Calculated properties

Within PBEsol+D3(BJ), InGaNSb (Pmm2) is found to have a volume of 20.1 Å³/atom.
Within MACE-MPA-0 (machine-learned potential), YLu3Ni4Sb4 (P-43m) (external pressure of 12 GPa) is found to have a volume of 18.9 Å³/atom.
Within DFT (PBEsol), Na2TaNbO6 (P4/mmm) (-3% biaxial strain in the (001) plane) is found to have a volume of 11.7 Å³/atom.
Ta3V3B8 (Cm) (-1.2% (001) biaxial strain) was studied in MACE-MPA-0 (machine-learned potential), where its volume equals 9.4 Å³/atom.
As measured, MoCo3 (P63/mmc) has a volume of 11.69 Å³/atom (diffraction). D019 MoCo3 was studied in DFT (PBE), where its volume equals 11.5 Å³/atom.
Within SevenNet-0 (machine-learned potential), CdMn2O4 (I41/a) (remark: not the ground state) is found to have a volume of 12.5 Å³/atom.
Within SevenNet-0 (machine-learned potential), ordered SrZr0.5Ti0.5O3 (P4mm) is found to have a volume of 13.7 Å³/atom.
Experiment gives KNiPO4 (Pna21) a volume of 14.12 Å³/atom (diffraction). potassium nickel phosphate (KNiPO4) (Pna2_1) was studied in PBE+U, where its volume equals 14.6 Å³/atom.